AlSb (F-43m), on the lattice of GaSb
functional: B3PW91
calculated lowest direct bandgap: 2.541 eV
experiment: unstrained AlSb (F-43m): smallest direct gap 2.3 eV

SnCaHf₂O₆ (Amm2, No. 38)
functional: HSE06@PBE
calculated lowest direct bandgap: 4.398 eV

Cd₂SSe (P3m1, No. 156)
functional: HSE06 hybrid DFT
calculated lowest direct bandgap: 1.670 eV

TiSiO4 (F-43m), +3.6% shear strain between [110] and [001]
functional: HSE06 hybrid DFT
calculated lowest direct bandgap: 5.879 eV

Bi₄AsO₄Br (C2/m, No. 12)
functional: DFT (PBEsol)
remark: doubtful: the gap is so narrow that the bands may be crossed or inverted
calculated lowest direct bandgap: 0.236 eV

SrLuCuS₃ (Cmcm, No. 63), (001) biaxial strain, ε = +1.5%
functional: r2SCAN meta-GGA
calculated lowest direct bandgap: 1.791 eV

fluorite CdF₂ (Fm3̄m, No. 225)
functional: WC
calculated lowest direct bandgap: 3.440 eV
experiment: smallest direct gap 8.7 eV

HfZr₃O₈ (I4̄2m, No. 121)
functional: DFT (PBE)
calculated lowest direct bandgap: 4.238 eV

InScAl₂N₄ (P3m1, No. 156)
functional: DFT (PBE)
calculated lowest direct bandgap: 1.612 eV

InScGaAlO₆ (R3, No. 146), under uniaxial strain of +1.5% in the [0001] direction
functional: AM05
calculated lowest direct bandgap: 3.009 eV

2H-MoTe₂
functional: GW (G0W0@PBE)
calculated lowest direct bandgap: 1.415 eV
experiment: smallest direct gap 1.03 eV (room-temperature photoluminescence)

BaSrTi₂O₆ (Fm3̄m, No. 225), under uniaxial strain of +3% in the [111] direction, other dimensions fixed
functional: HSE06 hybrid DFT
calculated lowest direct bandgap: 3.165 eV
experiment: BaSrTi2O6 (alloy, Pm-3m): smallest direct gap 3.96 eV (film, optical transmittance)